Simulation summary

Experiment gives unstrained HfCl4 (P2/c) a volume of 27.35 Å³/atom (diffraction). We ran PBE+D3(BJ) on HfCl4 (space group P2/c) (+1% uniaxial strain along [100]) and found that its mean atomic volume is 27.4 A^3/atom. We ran GFN1-xTB (tight binding) on w-BN (space group P63mc) (+1.6% biaxial strain in the (11-20) plane, other dimensions held) and found that its conduction-band effective mass is 1.33 m_0. When Mg2CdCaSe4 (space group Cm) (+3% biaxial strain in the (001) plane, other dimensions held) is calculated with PBE+D3, the conduction-band effective mass is 0.18 m_0. We ran PBEsol on orthorhombic Ba2Cu3LaO7 (+2% uniaxial strain along [001]) and found that its mean atomic volume is 13.7 A^3/atom. Experiment gives F3Sc (Pm-3m) at ambient pressure a highest zone-centre phonon of 520 cm⁻¹ (powder, infrared absorption band). We ran PET-OMat-S+D3(BJ) (machine-learned potential) on F3Sc (space group #164) (at 12 GPa) (remark: without LO-TO splitting) and found that its top zone-centre optical mode is 524 1/cm. When CuFPSn (space group #123) is calculated with PBE+D3(BJ), the density of states N(E) averaged over approximately E_F ± 0.2 eV is 0.146 states/eV per atom. We ran SevenNet-0 (machine-learned potential) on AlGa2O6Sc (space group #146) (R3 order with 88% unlike pairs) and found that its heat of formation is -2.55 eV/atom. We ran PBE on GeN4Si2 (space group #6) (-1.5% biaxial strain in the (010) plane) and found that its maximum distance from Ge to its first-shell neighbors is 1.846 Å and its (010) out-of-plane strain is 0.662 %. When Nb5VN3 (space group Cm) is calculated with PBE, the mean atomic volume is 13.1 A^3/atom. When As3BiGaIn3 (space group #38) is calculated with MACE-MPA-0 (machine-learned potential), the mean atomic volume is 30.9 A^3/atom. When AlGaN2 (space group #156) (-1.6% biaxial strain in the (0001) plane) is calculated with HSE06@PBE, the computed E_g^dir is 4.090 eV. We ran vdW-DF-cx on Cu2Pt (space group #164) and found that its mean atomic volume is 13.0 A^3/atom. When GeSnO4 (space group P21/c) (+1.6% biaxial strain in the (001) plane) is calculated with PBE, the mean atomic volume is 11.3 A^3/atom. We ran PBEsol on a sheet of Pb3GeSe4 (remark: doubtful: it includes the strain energy of another functional's geometry) and found that its heat of formation is -0.13 eV/atom. We ran r²SCAN on AgSTeY (space group #25) (-2% biaxial strain in the (001) plane) and found that its harmonic average of the effective mass of holes over crystal directions is 0.630 m_0, its strain energy per atom is 6.292 meV atom⁻¹ and its average in-plane stress (σ_xx + σ_yy)/2 (tensile > 0) is -1.931 GPa. As measured, HfO2 (P21/c) has a smallest direct gap of 5.61 eV (monoclinic, powder, 300 K, diffuse reflectance). We ran PBE0@PBE on monoclinic HfO2 (space group P21/c) and found that its computed E_g^dir is 6.706 eV. When Sb7Sn (space group #148) is calculated with PET-MAD-S 1.6 (machine-learned potential) (remark: without LO-TO splitting), the top zone-centre optical mode is 127 1/cm. Experiment gives unstrained O3W (monoclinic I (γ-O3W), P21/c) a band gap of 2.71 eV (powder, quasi-cubic crystals, mixed {002}, {200}, {020} facets). When cubic O3W (+1.6% biaxial strain in the (001) plane) is calculated with HSE06@PBE, the computed bandgap is 2.07 eV. When NbO4V (space group #65) is calculated with PBEsol, the density of states N(E) averaged over approximately E_F ± 0.2 eV is 0.572 states/eV per atom, the largest atomic spin magnetic moment is 1.486 μB and the structural energy difference relative to the Pc form is 17.31 meV atom⁻¹. We ran PET-OMat-S (machine-learned potential) on HfN6V5 (space group #187) and found that its mean atomic volume is 9.1 A^3/atom. We ran PBE+U on BaMn4O9 (space group Pmmn) and found that its largest atomic spin magnetic moment is 3.260 μB. When Bi2Rb (space group #227) is calculated with PBE (remark: doubtful), the heat of formation is -0.29 eV/atom. In the lab, InN (P63mc) shows a volume of 15.39 Å³/atom (diffraction). We ran PBE on InN (space group #187) and found that its mean atomic volume is 13.6 A^3/atom. Measurements on Ag3In (Pm-3m) find a volume of 17.79 Å³/atom (diffraction). We ran BLYP on L12 Ag3In and found that its mean atomic volume is 20.5 A^3/atom.